Calculated properties

Task: estimate the LDA result for Si2GeN4 (Imma).
Answer: theoretical E_gap 1.76 eV

Q: What does GGA-PBEsol give for a (001) slab of LaNiBN (P4/nmm) (film 14.7 angstroms in thickness)?
A: The theoretical E_gap is 0.00 eV.
In experiments on bulk LaNiBN (P4/nmm), the band gap is 0 eV (a metal, no gap).

Task: estimate the LAK result for rhombohedral lanthanum aluminate.
Answer: theoretical E_gap 4.50 eV
Measurements on it find a band gap of 5.6 eV (perovskite).

Q: What does HSE06@PBE give for In2AlP3 (Imm2)?
A: The theoretical E_gap is 2.12 eV.

Task: estimate the HSE06@PBE result for a 2D form of Bi2Te2Se (R3m) (2 layers thick).
Answer: theoretical E_gap 0.90 eV
As measured, bulk Bi2Te2Se (kawazulite, rhombohedral tetradymite-type, R-3m) has a band gap of 0.3 eV (single crystal, 295 K, infrared reflectance with Kramers-Kronig analysis).

Q: What does GGA-PBE give for MgCd2ZnS2O2 (Amm2)?
A: The theoretical E_gap is 1.09 eV.

Q: What does HSE06@PBE give for a 2D form of Sb4SSeTe4 (Pm) (1-layer)?
A: The theoretical E_gap is 1.20 eV.

Task: estimate the PBE0@PBE result for a (001)-oriented film of ZrGeO4 (zirconium germanate) (t ≈ 10 Å, outermost O atoms replaced with S).
Answer: theoretical E_gap 3.04 eV